{"compound": "EuGaSi", "space_group": "#187", "method": "r2SCAN", "atomic volume [Å^3/atom]": 22.1}
{"compound": "CuFeO(OH)2F", "space_group": "Cc", "method": "r2SCAN", "atomic volume [Å^3/atom]": 8.5}
{"compound": "Cr3O6Rb2", "space_group": "#162", "method": "r2SCAN+U", "atomic volume [Å^3/atom]": 13.7}
{"compound": "K2Np4O13", "space_group": "#139", "method": "r2SCAN", "atomic volume [Å^3/atom]": 15.3}
{"compound": "C4Mo4Y", "space_group": "#87", "system": "spin-paired calculation", "method": "r2SCAN", "atomic volume [Å^3/atom]": 12.6}
{"compound": "Sr2MnRuO6", "space_group": "P4/mmm", "method": "r2SCAN", "atomic volume [Å^3/atom]": 11.8}
{"compound": "H6HfNa2O6", "space_group": "#148", "method": "r2SCAN+rVV10", "atomic volume [Å^3/atom]": 9.4, "measured": "volume = 9.84 Å³/atom (diffraction)"}
{"compound": "Ba5SrO2(CO4)2", "space_group": "P2/c", "method": "r2SCAN", "atomic volume [Å^3/atom]": 15.4}
{"compound": "TiMn3P2", "space_group": "Pmn21", "method": "r2SCAN", "atomic volume [Å^3/atom]": 12.7}
{"compound": "1T-NbTe2", "space_group": "#164", "method": "r2SCAN+D4", "atomic volume [Å^3/atom]": 27.5, "measured": "NbTe2 (C2/m): volume = 26.20 Å³/atom (diffraction)"}
{"compound": "K4S7Sb2", "space_group": "#42", "method": "r2SCAN+rVV10", "atomic volume [Å^3/atom]": 29.4}
{"compound": "K2O8Os3", "space_group": "#12", "method": "r2SCAN", "atomic volume [Å^3/atom]": 14.5}
{"compound": "O'3-MnNaO2", "method": "HSE06", "atomic volume [Å^3/atom]": 10.8, "measured": "volume = 10.70 Å³/atom (diffraction)"}
{"compound": "H4LuY", "space_group": "#123", "method": "r2SCAN", "atomic volume [Å^3/atom]": 11.0}
{"compound": "Te2Tl", "space_group": "#71", "method": "r2SCAN+rVV10", "atomic volume [Å^3/atom]": 33.8}
{"compound": "AgUF6", "space_group": "P42/mcm", "method": "r2SCAN+U", "atomic volume [Å^3/atom]": 16.0}
{"compound": "ZrVGe", "space_group": "I4/mmm", "method": "PBEsol", "atomic volume [Å^3/atom]": 16.5}
{"compound": "CuLiO2", "space_group": "#12", "method": "PBEsol", "atomic volume [Å^3/atom]": 9.3}
{"compound": "Al4Be3O9", "space_group": "#8", "method": "PBE", "atomic volume [Å^3/atom]": 8.5}
{"compound": "Cu2FeS4Ti", "space_group": "#111", "method": "r2SCAN", "atomic volume [Å^3/atom]": 20.3}
{"compound": "CsAgBr2", "space_group": "Cmcm", "method": "optB86b-vdW", "atomic volume [Å^3/atom]": 33.2, "measured": "volume = 33.86 Å³/atom (diffraction)"}
{"compound": "KSb4F13", "space_group": "I-4", "method": "r2SCAN", "atomic volume [Å^3/atom]": 16.1, "measured": "KSb4F13 (I4/m): volume = 16.42 Å³/atom (diffraction)"}
{"compound": "V3Cr2OsSi2", "space_group": "P-4m2", "method": "r2SCAN", "atomic volume [Å^3/atom]": 12.7}
{"compound": "Y3Mg13", "space_group": "Im-3m", "method": "PBE", "atomic volume [Å^3/atom]": 24.9}